Computed values

HSEsol gives Ga substituting for Al in In5Al (Fmmm) (1 in 4) a DOS within ~0.4 eV of E$_{F}$ of 0.377 states/eV per atom. r2SCAN+rVV10 predicts that a Nb$_\text{Ta}$ center in hexagonal CoIrTa (P6$_{3}$/mmc, No. 194) (with 16.7% niobium) has a DOS within ~0.4 eV of E$_{F}$ of 0.639 states/eV per atom. PBEsol gives tetragonal Cu$_{10}$ZrHf$_{5}$ (I4mm, No. 107) a DOS within ~0.4 eV of E$_{F}$ of 0.578 states/eV per atom and an energy of mixing ΔE$_{mix}$ (reference states: Zr$_{3}$Cu$_{5}$ and Hf$_{3}$Cu$_{5}$, both in space group P4/mmm) of -1.544 meV atom⁻¹. revTPSS predicts that a Cu$_\text{Ru}$ center in tetragonal Ru$_{2}$CaBGe$_{2}$ (P4/mmm, No. 123) (substitution level 1/8) has a DOS within ~0.4 eV of E$_{F}$ of 0.365 states/eV per atom. HISS predicts that a neutral V$_\text{Se}$ center (site 1 of 5) in monoclinic W$_{3}$TaS$_{3}$Se$_{5}$ (Cm, No. 8) (24-atom supercell) has a DOS within ~0.4 eV of E$_{F}$ of 0.241 states/eV per atom. BLYP predicts that a Ge$_\text{Pb}$ center in trigonal Pb$_{2}$Ti$_{6}$O (P$\bar{3}$m1, No. 164) (substitution level 1/6) has a DOS within ~0.4 eV of E$_{F}$ of 1.027 states/eV per atom. HSE06 gives Ti substituting for Zr in Zr2ZnGa3 (R-3m) (1 in 8) a DOS within ~0.4 eV of E$_{F}$ of 0.386 states/eV per atom. HSE06 gives a Ru$_\text{Os}$ center in orthorhombic OsPuB$_{4}$ (Cmmm, No. 65) (substitution level 1/4) (remark: not the ground state) a DOS within ~0.4 eV of E$_{F}$ of 0.115 states/eV per atom, a spin polarization ratio near the Fermi energy of 17.64 %, a net μ$_{spin}$ per cell of 20.05 Bohr magnetons and a largest on-site spin moment of 4.419 Bohr magnetons. vdW-DF-cx gives monoclinic NiPdGe$_{2}$ (P2$_{1}$/m, No. 11) a DOS within ~0.4 eV of E$_{F}$ of 0.330 states/eV per atom. HSE06 gives a Hf$_\text{Y}$ center (site 1 of 2) in hexagonal PtYAs (P6$_{3}$/mmc, No. 194) (substitution level 1/12) a DOS within ~0.4 eV of E$_{F}$ of 0.215 states/eV per atom. PBEsol predicts that tetragonal Pt$_{2}$CoCr (P4/mmm, No. 123) (remark: doubtful) has a DOS within ~0.4 eV of E$_{F}$ of 1.069 states/eV per atom, a spin polarization ratio near the Fermi energy of 77.41 %, an arithmetic mean of the Voigt and Reuss shear moduli of 144.5 GPa, a polycrystalline Young's modulus (Hill) of 361.2 GPa, a C11 of 383.2 GPa and a C12 of 167.5 GPa. BEEF-vdW predicts that monoclinic PdCo (P2$_{1}$/m, No. 11) has a DOS within ~0.4 eV of E$_{F}$ of 1.059 states/eV per atom, a spin polarization ratio near the Fermi energy of -75.35 % and a largest on-site spin moment of 1.906 Bohr magnetons. In experiments on PdCo (alloy, Fm-3m), the ordered moment is 2 μB (for Co, neutron diffuse scattering).